Computed values

* tungsten disulfide, 2D sheet, +6% uniaxial strain along the shortest lattice vector, other dimensions fixed: PBEsol average DOS within approximately ±0.2 eV of the Fermi level 0.357 states/eV per atom, strain energy Es 32.67 meV atom⁻¹, 2D uniaxial stress σ (positive in tension) 5.215 N/m
* Co5Pt3Ni2 in P4/mmm: PBE average DOS within approximately ±0.2 eV of the Fermi level 1.281 states/eV per atom, spin polarization near EF -71.56 %, largest single-site spin moment (m_max) 1.820 Bohr magnetons
* Lu6ZnInC2 in P4/mmm, sheared by +0.75% between the [001] and [110] axes: PBE+D4 average DOS within approximately ±0.2 eV of the Fermi level 0.679 states/eV per atom
* CoNiCu in Imm2, +3.6% shear strain between [010] and [100]: PBE average DOS within approximately ±0.2 eV of the Fermi level 1.149 states/eV per atom, mean Fermi speed 2.374 10⁵ m/s, spin polarization near EF -73.46 %, largest single-site spin moment (m_max) 1.688 Bohr magnetons
* RuPd in Pm-3m: PBE average DOS within approximately ±0.2 eV of the Fermi level 1.137 states/eV per atom, mean Fermi speed 4.653 10⁵ m/s, structural energy difference relative to the P4/mmm form 241.6 meV atom⁻¹
* Ba in Im-3m: PBE average DOS within approximately ±0.2 eV of the Fermi level 1.235 states/eV per atom, mean Fermi speed 4.015 10⁵ m/s
* VNbCSi in R3m: LAK average DOS within approximately ±0.2 eV of the Fermi level 0.881 states/eV per atom, mean Fermi speed 3.535 10⁵ m/s
* Li2NiAlO4 in C2/m, under biaxial strain of -1.5% in the (001) plane: PBEsol average DOS within approximately ±0.2 eV of the Fermi level 0.288 states/eV per atom, spin polarization near EF 99.93 %, largest single-site spin moment (m_max) 0.736 Bohr magnetons, strain energy Es 3.607 meV atom⁻¹, average in-plane stress (tensile positive) -4.087 GPa
* MnFe2Co in R-3m, +2% uniaxial strain along [11-20], other dimensions held: PBE (remark: doubtful) average DOS within approximately ±0.2 eV of the Fermi level 1.331 states/eV per atom, mean Fermi speed 2.775 10⁵ m/s, spin polarization near EF -14.79 %, largest single-site spin moment (m_max) 1.969 Bohr magnetons, strain energy Es 3.589 meV atom⁻¹, σ_uniaxial (tensile > 0) 5.136 GPa
* Ag6AlSb in Pmm2, +2% uniaxial strain along [010], other dimensions held: PBE average DOS within approximately ±0.2 eV of the Fermi level 0.287 states/eV per atom, strain energy Es 1.984 meV atom⁻¹, σ_uniaxial (tensile > 0) 1.635 GPa
* α-manganese(II) sulfide, under biaxial strain of +2.4% in the (001) plane: PBE (remark: not the ground state) average DOS within approximately ±0.2 eV of the Fermi level 0.465 states/eV per atom, mean Fermi speed 5.076 10⁵ m/s, spin polarization near EF 7.43 %, largest single-site spin moment (m_max) 4.106 Bohr magnetons, strain energy Es 5.808 meV atom⁻¹, average in-plane stress (tensile positive) 2.214 GPa; vs experiment: unstrained MnS (α, Fm-3m): ordered moment = 5 μB (for Mn, 4.2 K)
* AuCuSn8 in C222, ε = +2% along [100], all other strain components zero: PBEsol (remark: doubtful) average DOS within approximately ±0.2 eV of the Fermi level 0.475 states/eV per atom
* TiTa2NbC4 in P2/m, under biaxial strain of +0.75% in the (001) plane: r²SCAN average DOS within approximately ±0.2 eV of the Fermi level 0.333 states/eV per atom, strain energy Es 2.357 meV atom⁻¹, average in-plane stress (tensile positive) 4.628 GPa
* T-phase bismuth ferrite in P4mm: PBEsol (remark: not the ground state) average DOS within approximately ±0.2 eV of the Fermi level 0.309 states/eV per atom, spin polarization near EF -31.31 %, largest single-site spin moment (m_max) 3.752 Bohr magnetons; vs experiment: BiFeO3 (R3c): ordered moment = 3.75 μB (for Fe)
* Nb4VC2N3 in P-6m2, -2.25% uniaxial strain along [11-20]: r²SCAN average DOS within approximately ±0.2 eV of the Fermi level 0.488 states/eV per atom, strain energy Es 7.893 meV atom⁻¹, σ_uniaxial (tensile > 0) -10.43 GPa
* La2Co2AlAs in P4mm, +1.5% biaxial strain in (001), no Poisson relaxation: PBE average DOS within approximately ±0.2 eV of the Fermi level 0.685 states/eV per atom, spin polarization near EF 9.05 %, largest single-site spin moment (m_max) 0.659 Bohr magnetons, strain energy Es 4.392 meV atom⁻¹, average in-plane stress (tensile positive) 2.194 GPa
* LiRhPtBi in F-43m: PBE average DOS within approximately ±0.2 eV of the Fermi level 0.897 states/eV per atom, mean Fermi speed 2.853 10⁵ m/s
* YCo4Ni in P-6m2, +6.75% shear strain between [11-20] and [0001]: PBE average DOS within approximately ±0.2 eV of the Fermi level 1.316 states/eV per atom, spin polarization near EF -73.54 %, largest single-site spin moment (m_max) 1.519 Bohr magnetons, strain energy Es 8.132 meV atom⁻¹, stress in shear 3.026 GPa
* ZnInGe in F-43m: PBEsol average DOS within approximately ±0.2 eV of the Fermi level 0.511 states/eV per atom, mean Fermi speed 9.330 10⁵ m/s, direction-averaged Drude plasma frequency 7.851 eV, product of resistivity and electron mean free path, averaged over directions 8.625 10⁻¹⁶ Ω m²
* SrCaVO4 in I4mm: BLYP average DOS within approximately ±0.2 eV of the Fermi level 0.311 states/eV per atom, spin polarization near EF 83.36 %, largest single-site spin moment (m_max) 0.782 Bohr magnetons
* AgBSe2 in Cm, under 5 GPa: optB88-vdW average DOS within approximately ±0.2 eV of the Fermi level 0.355 states/eV per atom, mean Fermi speed 3.970 10⁵ m/s
* Mg3Pd3As4 in R3m, on the lattice of Mg3Ni3As4: PBE (remark: doubtful) average DOS within approximately ±0.2 eV of the Fermi level 0.450 states/eV per atom
* Pb2Ga2Te5 in P-3m1, under biaxial strain of -2% in the (11-20) plane: rev-vdW-DF2 average DOS within approximately ±0.2 eV of the Fermi level 0.408 states/eV per atom, strain energy Es 2.435 meV atom⁻¹, average in-plane stress (tensile positive) -0.731 GPa
* AuInSn in Cm: PBEsol average DOS within approximately ±0.2 eV of the Fermi level 0.323 states/eV per atom
* As2AlNP2 in P3m1: PBEsol average DOS within approximately ±0.2 eV of the Fermi level 0.369 states/eV per atom
* Mn3Sn in P63/mmc, in the ferromagnetic phase: AM05 average DOS within approximately ±0.2 eV of the Fermi level 1.199 states/eV per atom, spin polarization near EF 31.84 %, largest single-site spin moment (m_max) 1.617 Bohr magnetons; vs experiment: Mn3Sn (P63/mmc): ordered moment = 3 μB (for Mn, by neutron diffraction)
* AuInSn2 in P4mm: revTPSS (remark: doubtful: the k-mesh, or the interpolation on it, may be too coarse) average DOS within approximately ±0.2 eV of the Fermi level 0.456 states/eV per atom, mean Fermi speed 8.082 10⁵ m/s
* RuPdZn2 in Pmm2, under biaxial strain of +0.5% in the (010) plane: PBE average DOS within approximately ±0.2 eV of the Fermi level 0.719 states/eV per atom, mean Fermi speed 3.607 10⁵ m/s
* CoAlCu2 in P4mm: RPBE average DOS within approximately ±0.2 eV of the Fermi level 0.503 states/eV per atom, mean Fermi speed 3.632 10⁵ m/s, spin polarization near EF 12.12 %, largest single-site spin moment (m_max) 0.204 Bohr magnetons
* Ca3SiGe5 in R3, under biaxial strain of -0.8% in the (0001) plane: r²SCAN average DOS within approximately ±0.2 eV of the Fermi level 0.085 states/eV per atom
* HfC in Fm-3m, on the lattice of NbC: PBE+SOC average DOS within approximately ±0.2 eV of the Fermi level 0.120 states/eV per atom
* WTiSi2 in Pmc21, under biaxial strain of +3% in the (001) plane: r²SCAN average DOS within approximately ±0.2 eV of the Fermi level 0.636 states/eV per atom